Within hybrid DFT (HSE06), SrBi4Ti4O15 (SBTi) in #63 is found to have a calculated bandgap energy of 3.5 eV.
Within hybrid DFT (HSE06), NdSiBO5 in P31 (remark: 4f levels left out) is found to have a calculated bandgap energy of 7.2 eV.
Within DD-RSH-CAM with spin-orbit coupling, MgZn2BeO4 in I-42m is found to have a calculated bandgap energy of 5.7 eV.
GeO6TeZn in #149 was studied in an optimally tuned hybrid with spin-orbit coupling, where its calculated bandgap energy equals 4.8 eV.
When Al2O3 (C2/m) is measured, the band gap is 7.4 eV (θ). Within DD-RSH-CAM, theta-aluminium oxide in #12 is found to have a calculated bandgap energy of 8.7 eV.
Ir2Mn in #139 was studied in r2SCAN+rVV10, where its calculated bandgap energy equals 0.0 eV.
Within DFT (r2SCAN), Ag2MgS4Sn in #111 is found to have a calculated bandgap energy of 0.9 eV.
Within DFT (r2SCAN), Al2CS in #166 is found to have a calculated bandgap energy of 1.9 eV.
Within r2SCANh, GeLaS3 in #14 is found to have a calculated bandgap energy of 2.9 eV.
pseudobrookite Ga2O5Ti was studied in hybrid DFT (HSE06), where its calculated bandgap energy equals 4.7 eV.
Within hybrid DFT (HSE06), Mg4P3Rb in #166 is found to have a calculated bandgap energy of 1.9 eV.
Co4CuInSe8 in #216 was studied in hybrid DFT (HSE06), where its calculated bandgap energy equals 0.9 eV.
N2OTiZn2 in #4 was studied in TASK, where its calculated bandgap energy equals 3.2 eV.
BaMg2S3 in #12 was studied in hybrid DFT (HSE06), where its calculated bandgap energy equals 2.9 eV.
Within DD-RSH-CAM with spin-orbit coupling, AgAl2CuO4 in #187 is found to have a calculated bandgap energy of 3.1 eV.
Within HSE06+D3, Al4GeSb2Te in #121 is found to have a calculated bandgap energy of 1.6 eV.
Within hybrid DFT (HSE06), Ge5Te6 in #12 is found to have a calculated bandgap energy of 0.3 eV.
As2GaK2Na in #72 was studied in r2SCAN+rVV10, where its calculated bandgap energy equals 1.4 eV.
TlCu2O2 in Imma was studied in DFT (r2SCAN), where its calculated bandgap energy equals 0.9 eV.
Within r2SCANh, alpha-Ga4GeO8 is found to have a calculated bandgap energy of 4.1 eV.
Within DD-RSH-CAM with spin-orbit coupling, La3InTe6 in P-1 is found to have a calculated bandgap energy of 0.8 eV.
Mg2ZnS3 in Cc was studied in DD-r2SCANH with spin-orbit coupling, where its calculated bandgap energy equals 5.0 eV.
Within DD-RSH-CAM with spin-orbit coupling, CdHg2S4Zn in #121 is found to have a calculated bandgap energy of 1.8 eV.
Within DFT (r2SCAN), CaIn5O8 in #216 is found to have a calculated bandgap energy of 0.0 eV.
OSe3Zn4 in #215 was studied in hybrid DFT (HSE06), where its calculated bandgap energy equals 1.3 eV.
In the lab, ScNbO4 (P2/c) shows an optical gap of 4.8 eV (from a fit with excitons, not a Tauc plot, at room temperature, by diffuse reflectance, on a powder). Within G0W0 with spin-orbit coupling, wolframite-type ScNbO4 in P2/c is found to have a calculated bandgap energy of 5.5 eV.
Within hybrid DFT (HSE06), O2SnSr in #59 is found to have a calculated bandgap energy of 1.8 eV.
When GaS (3-layer polytype, R-3m) is measured, the band gap is 2.55 eV (film, room-temperature photoluminescence). Within DD-r2SCANH with spin-orbit coupling, GaS (gallium monosulfide) in #166 is found to have a calculated bandgap energy of 2.8 eV.
Within hybrid DFT (HSE06), PoO2 (polonium(IV) oxide) in #225 is found to have a calculated bandgap energy of 2.6 eV.
AgAl2CuTe4 in #82 was studied in hybrid DFT (HSE06), where its calculated bandgap energy equals 2.1 eV.
CdS3Zn2 in #9 was studied in hybrid DFT (HSE06), where its calculated bandgap energy equals 2.8 eV.
AlGaS4Zn in #82 was studied in hybrid DFT (HSE06), where its calculated bandgap energy equals 4.1 eV.